DFT results

| crystal | space group | case | theory | remark | result | measured |
|---|---|---|---|---|---|---|
| tetragonal Hf₂MnFeIr₂Al₂ | P4̄m2, no. 115 | - | GGA-PBEsol | without LO-TO splitting | highest-frequency Γ mode without LO–TO splitting 331 cm-1 | - |
| rhombohedral S | - | -1.5% biaxial strain parallel to (112̄0) | GW (G₀W₀@PBEsol) | - | computed minimum direct band gap 3.821 eV; median of the optical transition energies 7.794 eV | - |
| AlB2-type YSi₂ | - | +3.38% [11̄00]/[112̄0] shear strain | PET-OMat-S (machine-learned potential) | - | strain energy 0.084 meV atom⁻¹; shearing stress 0.041 GPa | - |
| CdGaSbS | R3m | +3% biaxial strain in the (11-20) plane | SevenNet-l3i5+D3(BJ) (machine-learned potential) | - | strain energy 10.57 meV atom⁻¹; half-trace of the in-plane stress tensor (compression negative) 2.101 GPa | - |
| SnPbGe2 | Cc | - | r²SCAN | - | density of states N(E) averaged over approximately EF ± 0.4 eV 0.097 states/eV per atom; E − E(Pmc21 ordering) 1.758 meV atom⁻¹ | - |
| PtPdAgIn | Pmmm | - | PET-OMAD-S (machine-learned potential) | without LO-TO splitting | highest-frequency Γ mode without LO–TO splitting 191 cm-1 | - |
| tetragonal HfMn₂Ni₉ | P4/mmm, no. 123 | - | GGA-PBEsol | - | formation energy from the elements -0.2 eV/atom | - |
| trigonal ZrW₂S₈ | P3̄m1, no. 164 | - | HSEsol | - | computed minimum direct band gap 1.206 eV | - |
| Zn4AlGaO7 | P63/mmc | - | GGA-PBEsol | - | formation energy from the elements -1.8 eV/atom | - |
| tetragonal Ba₃ZnN₂O | P4/mmm, no. 123 | - | HSE | - | effective mass of electrons 0.55 m0 | - |
| cubic MgNbOsAl | F4̄3m, no. 216 | - | r²SCAN | - | effective mass of electrons 0.31 m0 | - |
| LiIrGe2O6 | R3 | - | HSE | - | computed minimum direct band gap 2.120 eV; isotropic shear modulus μ (Hill approximation) 91.06 GPa; Young's modulus E in the Hill approximation 236.2 GPa; c11 353.3 GPa; c12 135.8 GPa; c13 119.3 GPa | - |
| Ba2Pt3CuSn4 | P-4m2 | - | HSEsol+SOC | - | computed band gap 0.0 eV | - |
| Ba3Ga4Pb2 | C2/m | - | r²SCAN | - | Pb-site bond length averaged over the 3 nearest neighbours 2.781 Å | - |
| tetradymite (Bi2Te2S) | R-3m | +4.5% shear strain between [1-100] and [0001] | HSE06+D3 | - | computed band gap 0.7 eV | unstrained Bi2Te2S (R-3m): band gap = 0.22 eV (polycrystal, from the Seebeck coefficient against temperature) |
| trigonal Ca₂TeF₂ | P3̄m1, no. 164 | -0.5% biaxial strain parallel to (112̄0) | r²SCAN+SOC | - | volume per atom 21 A^3/atom | - |
| W | - | -1.5% uniaxial strain parallel to [110] | GGA-PBEsol | - | volume per atom 16 A^3/atom | unstrained W (Im-3m): volume = 15.85 Å³/atom (298 K, diffraction) |
| tetragonal TiFe₂Al | P4/mmm, no. 123 | -1.5% biaxial strain parallel to (100) | PET-OMat-S (machine-learned potential) | - | frequency of the lowest Γ-point optical mode (negative values denote imaginary frequencies) 197.1 cm-1 | - |
| Zr2V4Mo2Si3Ge | C2 | - | PET-OMAD-S (machine-learned potential) | - | volume per atom 15 A^3/atom | - |
| trigonal HgMg₇S₆Se₂ | P3m1, no. 156 | - | PET-MAD-S 1.6 (machine-learned potential) | - | formation energy from the elements -1.4 eV/atom | - |
| orthorhombic Li₂HgSnS₂Se₂ | Fmm2, no. 42 | - | GGA-PBEsol | doubtful | static dielectric constant 12 | - |
| orthorhombic Cs₂ZrI₃Cl₃ | Fmm2, no. 42 | - | HSE | - | computed band gap 3.0 eV | - |
| orthorhombic Sc₄In₃Te | Cmmm, no. 65 | - | HSE | - | density of states N(E) averaged over approximately EF ± 0.2 eV 0.505 states/eV per atom | - |
| triclinic C₉H₄Cl₃IO | P1̄, no. 2 | under 3 GPa | LDA | - | hole conductivity effective mass (directional harmonic mean) 2.151 m0 | - |
| tetragonal TiMo₅Ge₂ | P4̄m2, no. 115 | under 12 GPa | WC | - | density of states N(E) averaged over approximately EF ± 0.2 eV 0.449 states/eV per atom | - |
| trigonal PdAuAl₂ | P3̄m1, no. 164 | - | GGA-PBEsol | - | frequency of the lowest Γ-point optical mode (negative values denote imaginary frequencies) 91.70 cm-1 | - |
| tetragonal SiPd₂ | I4/mmm, no. 139 | +1.12% [100]/[001] shear strain | GGA-PBEsol | doubtful | mean Fermi velocity ⟨vF⟩ 7.899 10⁵ m/s | - |
| CuIn4AlTe8 | P-42m | - | PET-OMat-S (machine-learned potential) | without LO-TO splitting | highest-frequency Γ mode without LO–TO splitting 302 cm-1 | - |
| rhombohedral RbYO₂ | R3̄m, no. 166 | - | PBEsol0 | - | computed minimum direct band gap 6.001 eV | - |
| monoclinic TeO₂ | C2/c, no. 15 | +1.5% [100]/[010] shear strain | r²SCAN+rVV10 | - | effective mass of electrons 0.50 m0 | - |
| rhombohedral La₂NiCdO₆ | R3, no. 146 | ordering with R3 symmetry, 71% of pairs unlike | GGA-PBEsol | - | E − E(R3̄ order, 57% unlike pairs) 144.8 meV atom⁻¹ | - |
| trigonal Ba₆NiCu | P3̄1c, no. 163 | - | HSE | - | frequency of the lowest Γ-point optical mode (negative values denote imaginary frequencies) 24.91 cm-1 | - |